Simulation summary

Crystal, Space group, Case, Method, Remark, Theoretical energy gap [eV], experimental value
monoclinic ScAlN2, "C2/m, #12", -, r2SCAN0, -, 2.93, -
rhombohedral Zr2IrRu3, "R-3m, #166", "+1.5% biaxial strain in (0001), no Poisson relaxation", rMS-RPBEl, -, 0.00, -
cubic SiCl4, "I-43m, #217", 1 GPa, r2SCAN0, -, 8.31, -
CaIrO3, P6322, +1% biaxial strain in the (0001) plane, HSE, -, 0.00, "unstrained CaIrO3 (post-perovskite, Cmcm): band gap = 0.34 eV (resistivity)"
trigonal Bi2Se, "P-3m1, #164", "+1.5% shear, axes [11-20] and [1-100]", rSCAN, -, 0.00, -
trigonal CoNi3Cu2, "P-3m1, #164", -, HSEsol, -, 0.00, -
rhombohedral TlIF6, "R-3m, #166", -, HSEsol, -, 4.76, -
monoclinic AuNiS2, "C2/c, #15", -, optPBE-vdW, -, 0.00, -
monoclinic H6InGaN2F6, "Cm, #8", biaxially strained by -1% in the (001) plane, r²SCAN, -, 5.60, -
orthorhombic TiRuSi, "Pnma, #62", +2% [010] uniaxial strain, LDA, -, 0.00, -
Pb2LaTaO6, R-3, -, MS2, -, 2.89, -
In2Ga2Te3Se3, Cm, -, PBE0, -, 1.67, -
trigonal Pt3SSe5, "P31m, #157", +1.5% [11-20] uniaxial strain, MN12-SX, -, 0.36, -
SnGe7C2, I-4m2, -, GGA-PBEsol, -, 0.00, -
tetragonal V10FeCo, "I4/mmm, #139", fixed Nb10FeCo cell, GGA-PBEsol, doubtful, 0.00, -
rhombohedral CdCrF6, "R-3, #148", -, GGA-PBEsol, -, 0.00, -
tetragonal SnGe3C6, "I-4m2, #119", -, MS1, -, 0.00, -
Fe7V6, R-3m, -, r²SCAN, doubtful, 0.00, -
tetragonal TaCo5Al4, "P4/mmm, #123", -, rSCAN, -, 0.00, -
ZrGeO4, P4/nbm, -1% biaxial strain in the (001) plane, r²SCAN, -, 4.18, -
monoclinic FeTi2Si2, "C2/m, #12", "-3% biaxial strain in (001), no Poisson relaxation", GGA-PBEsol, -, 0.00, -
monoclinic C4H10N2S4, "P21/c, #14", 2 GPa, LDA, -, 0.15, -
rhombohedral B2Al5P7, "R3m, #160", 6 GPa, optPBE-vdW, -, 1.06, -
rock-salt SnS, Fm-3m, at 4.5 GPa, revTPSS, -, 0.00, "SnS (Pnma) at ambient pressure: band gap = 1.01 eV (powder, diffuse reflectance spectroscopy)"